Calculated properties

NbSCl [R3m] by vdW-DF-cx → volume 19 A^3/atom
Cs2AgPSe4 [C2] by r2SCAN+rVV10 → volume 33 A^3/atom
Nb3Ni2Rh4B6 [P1] by DFT-r2SCAN → volume 11 A^3/atom
AcBr2F [P63/mmc] by r2SCAN+rVV10 → volume 29 A^3/atom
alpha-TeO2 [P41212] by r2SCAN+rVV10 → volume 15 A^3/atom [measured: volume 14.70 Å³/atom (diffraction)]
CaSnN2 [I-42d] by DFT-HSE06 → volume 16 A^3/atom
LiTl2Bi [Fm-3m] by DFT-r2SCAN → volume 29 A^3/atom
HgGa2Te4 [Cmc21] by DFT-r2SCAN → volume 33 A^3/atom